Simulation summary

When KIn(CO3)2 (R-3, rhombohedral) is calculated with HSE06, the calculated band gap is 5.36 eV.
When BaPb2O3 (R-3m) is calculated with HSE06, the calculated band gap is 2.28 eV.
When SeOCl2 (Pmn2_1, orthorhombic) is calculated with r²SCAN, the calculated band gap is 3.46 eV.
We ran HSE06 on AsSeI (P2_1/c, monoclinic) and found that its calculated band gap is 2.12 eV.
When BaMg2Au4Si2 (P4/mmm, tetragonal) is calculated with PBEsol, the calculated band gap is 0.00 eV.
We ran HSE06 on K2Cu2HfTe4 (C222, orthorhombic) and found that its calculated band gap is 1.87 eV.
We ran HSE06 on Tl3SCl (C2/m, monoclinic) and found that its calculated band gap is 0.72 eV.
We ran HSE06 on Rb3Au3Sb2 (R-3m, rhombohedral) and found that its calculated band gap is 1.54 eV.
When HfTiCl4 (P1, triclinic) is calculated with HSE06, the calculated band gap is 1.15 eV.
When YSc2Se3I3 (Pmmn, orthorhombic) is calculated with DD-r2SCANH with spin-orbit coupling, the calculated band gap is 2.77 eV.
We ran optB88-vdW on BaRhGe (P4/nmm) and found that its calculated band gap is 0.00 eV.
When Be(SeCN)2 (Fdd2, orthorhombic) is calculated with HSE06, the calculated band gap is 4.44 eV.
When MgAlTe2I (P3m1, trigonal) is calculated with HSE06, the calculated band gap is 2.00 eV.
When Cs2TeO4 (P4122) (start: HSE06) is calculated with GW (G0W0 from HSE06), the calculated band gap is 5.24 eV.
When ScAlO3 (P63/mmc) is calculated with GW (G0W0 from r2SCAN), the calculated band gap is 7.09 eV.
When YCuZn (Imm2, orthorhombic) is calculated with r²SCAN, the calculated band gap is 0.00 eV.
When BaO (F-43m) is calculated with HSE06, the calculated band gap is 3.59 eV. In the lab, BaO (Fm-3m) shows a band gap of 3.95 eV.
We ran DD-r2SCANH with spin-orbit coupling on LuAu2ScO4 (P2/m, monoclinic) and found that its calculated band gap is 3.26 eV.
We ran HSE06 on ZrBrCl (R3m, rhombohedral) and found that its calculated band gap is 1.28 eV.
We ran r²SCAN on Y2MgCu2 (P4/mbm, tetragonal) and found that its calculated band gap is 0.00 eV.
When Na2Li4Br3Cl3 (P3m1, trigonal) is calculated with TASK, the calculated band gap is 5.16 eV.
We ran HSE06 on 2H-LiTaSe2 and found that its calculated band gap is 1.03 eV.
We ran HSE06 on Sn3SiS2F6 (P31m) and found that its calculated band gap is 1.95 eV.
When CsPdPtSe3 (C2/m) is calculated with HSE06, the calculated band gap is 1.04 eV.
We ran PBE on CaRhP (Pnma, orthorhombic) and found that its calculated band gap is 0.00 eV.
We ran HSE06 on BaScO2(OH) (Pmc2_1, orthorhombic) and found that its calculated band gap is 4.85 eV.
When GaSn2TaO6 (R3, rhombohedral) is calculated with r2SCAN+rVV10, the calculated band gap is 2.13 eV.
We ran HSE06 on CaAu2O4 (I4_1/a, tetragonal) and found that its calculated band gap is 3.44 eV.
When BaGe(BO3)2 (R-3, rhombohedral) is calculated with HSE06, the calculated band gap is 6.15 eV.
We ran HSE06 on Cd5(BO3)3Br (Cm, monoclinic) and found that its calculated band gap is 3.30 eV.
We ran DD-r2SCANH with spin-orbit coupling on RbZn2AsTe (I4mm, tetragonal) and found that its calculated band gap is 1.70 eV.
We ran HSE06 on BaZr(AsO4)2 (C2/m, monoclinic) and found that its calculated band gap is 5.74 eV.